DFT results

DFT (PBE) run on CuPt-ordered GaP0.5As0.5, V_P (q = 0), 28 atoms per supercell, pure elements as reference finished: formation energy = 2.18 eV
DFT (PBEsol) run on C (Fd-3m) finished: calculated band gap = 4.02 eV [experiment: band gap = 5.47 eV (diamond II)]
PW91 run on CaF2-type CoSi2, (111) face, t_film = 6.1 Å (remark: doubtful: it includes the strain energy of another functional's geometry) finished: surface energy = 1.38 J/m²
PBE+D3(BJ) run on monoclinic PbSn2O3 (P2_1/m) finished: density of states within about 0.4 eV of the Fermi level = 0.034 states/eV per atom
DFT (PBE) run on tetragonal ordered CsCl0.2Br0.8 (I4/m), (100) face, t_film = 16.9 Å finished: electron affinity = 0.78 eV
PBE+D3(BJ) run on hexagonal NbO2 (P6_3/mmc), 2D sheet, number of layers: 2 finished: work function = 7.05 eV
DFT (PBEsol) run on MoPtNi (Imm2), (100) surface, 4.0 Å film finished: density of states within about 0.2 eV of the Fermi level = 1.236 states/eV per atom
DFT (PBE) run on trigonal Pb3S2Se (P-3m1), (11-20) face, t_film = 4.2 Å finished: surface energy = 0.23 J/m²
r2SCAN meta-GGA run on SnPbSi4Ge6 (Cm), (010) surface, 6.1 Å film finished: work function = 4.92 eV
DFT (PBE) run on Ti2TaVO8 (P1) finished: density of states within about 0.4 eV of the Fermi level = 0.342 states/eV per atom, spin polarisation near the Fermi level = 83.47 %, largest spin moment on one atom = 1.323 μB, energy of mixing from TiVO4 and TiTaO4 in the Pc structure = -42.26 meV/atom
DFT (PBEsol) run on MgCdZn2O4 (P3m1), neutral O vacancy (next to 1 Mg and 3 Zn), 32-atom cell finished: mean outward shift of the defect site's first shell of neighbours = -0.049 Å, largest shift of a host atom = 0.074 Å
PBE+D3 run on 10H-PbI2, 2D sheet, number of layers: 2 finished: electron affinity = 3.90 eV
DFT (PBE) run on trigonal AgIn2 (P-3m1) finished: density of states within about 0.2 eV of the Fermi level = 0.332 states/eV per atom, mean Fermi velocity = 9.817 10⁵ m/s
DFT (PBEsol) run on monoclinic Au3Cd2 (C2/m), (001) face, t_film = 14.2 Å finished: mean distance to the nearest neighbour = 2.796 Å, distance between the film's outermost nuclei = 12.55 Å, shortest distance between two atoms = 2.723 Å
TPSS run on TiO2, (001)-oriented film, ~9 Å thick finished: ionization potential = 6.60 eV
PBE0 run on wurtzite AlN, V_Al (q = 0), calculated in a cell of 36 atoms finished: calculated widest gap near the Fermi level = 3.097 eV, calculated gap between filled and empty levels = 1.706 eV, net spin moment of the cell = 3 μB, largest spin moment on one atom = 0.475 μB [experiment: undoped AlN (wurtzite, P63mc): band gap = 6.1 eV (single crystal, 1.7 K, optical reflectance plus estimated exciton binding energy)]
DFT (PBEsol) run on triclinic CuV2O6 (P-1), v_O (q = 0) (site 3 of 3), calculated in a cell of 36 atoms finished: calculated widest gap near the Fermi level = 0.632 eV, calculated gap between filled and empty levels = 0.000 eV
PBE+D3(BJ) run on hexagonal SnReS4 (P-6m2), Se_S (next to 3 Re), 1 out of 16 finished: density of states within about 0.4 eV of the Fermi level = 0.349 states/eV per atom
DFT-LDA run on Si2CGe (R3m), neutral Ge vacancy (site 2 of 2), 32-atom cell, from the pure elements (remark: doubtful: it includes the strain energy of another functional's geometry) finished: formation energy = -0.31 eV
DFT-LDA run on orthorhombic ordered GeS0.5Se0.5 (Pmc2_1), 2D sheet, 1 monolayer finished: ionization potential = 4.87 eV [experiment: GeS0.5Se0.5 (alloy, Pnma): ionisation energy = 5.6 eV (XPS)]
MACE-MPA-0 (machine-learned potential) run on trigonal Ni6AuCu2Sn3 (P-3m1) finished: elastic constant C44 = 28.91 GPa, Poisson's ratio (Hill average) = 0.416, longitudinal speed of sound in a polycrystal = 4.285 km/s, transverse speed of sound in a polycrystal = 1.622 km/s, elastic Debye temperature = 228.1 K
r2SCAN meta-GGA run on monoclinic Ta2NbTe6 (C2/m) (remark: doubtful: it includes the strain energy of another functional's geometry) finished: formation energy = -0.45 eV per atom
DFT (PBE) run on orthorhombic TiSiO4 (Cmmm), (100) face, t_film = 9.4 Å finished: mean distance to the nearest neighbour = 1.790 Å, distance between the film's outermost nuclei = 8.766 Å, shortest distance between two atoms = 1.698 Å
SevenNet-l3i5 (machine-learned potential) run on HfSiC2 (R3m) (remark: doubtful: the cell is unstable against strain in DFT) finished: shear modulus (Hill average) = 59.91 GPa, Young's modulus (Hill average) = 160.5 GPa, elastic constant C11 = 282.4 GPa, elastic constant C12 = 116.7 GPa, elastic constant C13 = 98.22 GPa, elastic constant C33 = 305.4 GPa